Calculated properties

* RbAgO (space group I4/mmm), (100) biaxial strain, ε = -1.5%: DFT-r2SCAN V/N 24.0 Å^3/atom [measured: unstrained RbAgO (I4/mmm): volume = 23.74 Å³/atom (diffraction)]
* Ti2HfCN2 (space group I4/mmm), -1.5% uniaxial strain along [001]: MACE-MPA-0 (machine-learned potential) V/N 10.5 Å^3/atom
* WAl2 (space group Cmmm): DFT-r2SCAN V/N 15.0 Å^3/atom
* TaVC2 (space group P4/mmm): DFT-r2SCAN V/N 10.2 Å^3/atom